First-principles data

crystal & symmetry & system & functional & remark & result & measured \\
\hline
Rh3AgB4 & Pmm2, no. 25 & - & AM05 & doubtful: it includes the strain energy of another functional's geometry & E_f -0.03 eV atom⁻¹ & - \\
InGaAl2O6 & R3, no. 146 & - & SevenNet-0 (machine-learned potential) & - & lowest ω_opt(Γ) (< 0 if imaginary) 153.8 cm-1 & - \\
ordered Na0.5Li0.5Cl & P4/mmm, no. 123 & - & PET-OMat-S (machine-learned potential) & - & volume per atom 20.4 Å³ per atom & - \\
In2Al3As4Sb & R3m, no. 160 & - & PBE0 & - & calculated E_gap 1.84 eV & - \\
Pb3ZrTi2O9 & P4mm, no. 99 & - & DFT-PBE & without LO-TO splitting & maximum zone-center phonon frequency (no LO-TO splitting) 857 cm-1 & - \\
WMo2 & P-3m1, no. 164 & -1.2% axial strain in the [0001] direction & EAM (force field) & without LO-TO splitting & maximum zone-center phonon frequency (no LO-TO splitting) 254 cm-1 & - \\
CdHgPCl & Pmm2 & - & HSE06@PBE & - & calculated direct band gap 1.898 eV & - \\
TiAl3C3 & P63/mmc, no. 194 & - & DFT (r2SCAN) & - & density 3.583 g/cm^3; avg. NN distance rNN 2.030 Å; unit-cell parameter a 3.294 Å; c 16.26 Å; ⟨dNN⟩ (Ti site, 6-fold coordination) 2.341 Å & - \\
Sb2Se2Te & R3m, no. 160 & +3% equibiaxial strain in (0001) & DFT (LDA) & - & volume per atom 28.5 Å³ per atom & unstrained Sb2Se2Te (R3m): volume 28.79 Å³/atom (diffraction) \\
ordered Ge0.25Si0.75O2 & C2/m, no. 12 & at p = 4 GPa & PBE+D3(BJ) & - & mh* (harmonic average over directions) 1.233 m₀ & - \\
Li2RhAl & F-43m & - & rev-vdW-DF2 & - & E_f -0.40 eV atom⁻¹ & - \\
Co2NiSi6 & P-3m1, no. 164 & - & DFT-PBE & - & E_f -0.45 eV atom⁻¹ & - \\
SrFeNO2 & P4/mmm, no. 123 & - & DFT (r2SCAN) & - & magnetic moment 0.53 μB per atom & - \\
CaInAs & P3m1 & - & DFT (r2SCAN) & - & mh* (harmonic average over directions) 0.192 m₀ & - \\
Mn3Fe3Sn2 & P-6m2, no. 187 & - & AM05 & - & density of states within about 0.2 eV of the Fermi energy 0.964 states/eV per atom; DOS spin polarization near EF 2.49 %; largest on-site spin moment 2.077 Bohr magnetons & - \\
KLiTaNbSe6 & R3, no. 146 & - & PBE0@PBE & - & calculated direct band gap 1.810 eV & - \\